Computed values

formula & symmetry & system & functional & V/N [Å³/atom] & experiment \\
\hline
simple cubic silicon & - & - & r²SCAN & 16.1 & Si (Fd-3m): volume 20.02 Å³/atom (298 K, diffraction) \\
ordered Zr$_{0.5}$Ti$_{0.5}$PdSi & R3m, no. 160 & - & SevenNet-0+D3(BJ) (machine-learned potential) & 17.3 & - \\
Pb$_{3}$Nb$_{2}$O$_{8}$ & R$\bar{3}$m, no. 166 & - & HSE & 16.3 & - \\
Y$_{3}$CuSe$_{6}$ & P$\bar{1}$, no. 2 & - & N12 & 24.2 & - \\
Sc$_{4}$FePt & P4/mmm, no. 123 & - & GGA-PBEsol & 19.2 & - \\
NbCoSi & F$\bar{4}$3m, no. 216 & - & r²SCAN & 14.6 & - \\
LiVPtCd & F$\bar{4}$3m, no. 216 & - & HSE12+SOC & 14.8 & - \\
LaGa6Al & P4/mmm & +1% uniaxial strain along [110] & r²SCAN & 19.9 & - \\
Ti4TaCu5 & P4/mmm & - & GGA-PBEsol & 13.9 & - \\
Ca$_{2}$MgSO$_{6}$ & Fm$\bar{3}$m, no. 225 & - & GGA-PBEsol & 9.8 & - \\
Mn$_{3}$FeCo$_{2}$Ni$_{6}$ & Pmm2, no. 25 & (001) in-plane biaxial strain of +2% & PET-OMat-S (machine-learned potential) & 11.7 & - \\
Ti$_{5}$Se$_{4}$ & I4/m, no. 87 & 7.5 GPa & HSE & 16.6 & - \\
monoclinic barium bismuthate & C2/m, no. 12 & -3% uniaxial deformation along [001] & WC & 16.7 & unstrained BaBiO3 (C2/m): volume 16.51 Å³/atom (diffraction) \\
In2Ga5P5Sb2 & R3m & at 1.5 GPa & PET-OMAD-S (machine-learned potential) & 23.3 & - \\
Na2CdGeSe3Te & Cm & - & r²SCAN & 28.3 & - \\
Mn$_{2}$NiMoO$_{6}$ & R3, no. 146 & 4 GPa & SevenNet-l3i5 (machine-learned potential) & 11.1 & - \\
ordered BaHf$_{0.5}$Zr$_{0.5}$F$_{6}$ & C222, no. 21 & (100) in-plane biaxial strain of +1.5% & GGA-PBEsol & 15.0 & - \\
TaSn2PtSe8 & P3m1 & - & rev-vdW-DF2 & 24.0 & - \\
La$_{2}$ScAlO$_{6}$ & C2/m, no. 12 & - & GGA-PBEsol & 11.9 & - \\
Zr$_{2}$SnS$_{2}$Se$_{4}$ & P3m1, no. 156 & - & r2SCAN+D3(BJ) & 24.8 & - \\
YCuCoP$_{2}$ & I$\bar{4}$m2, no. 119 & - & PET-OMat-S (machine-learned potential) & 14.4 & - \\
rock-salt cadmium oxide & - & (001) in-plane biaxial strain of -1% & GGA-PBEsol & 12.8 & unstrained CdO (Fm-3m): volume 12.94 Å³/atom (diffraction) \\
Pb6STe5 & C2/m & +2% biaxial strain in the (010) plane & GFN1-xTB (tight binding) & 29.4 & - \\
ordered Si$_{0.5}$Ge$_{0.4}$Sn$_{0.1}$ & Imm2, no. 44 & +2.4% uniaxial deformation along [001] & GGA-PBEsol & 22.6 & - \\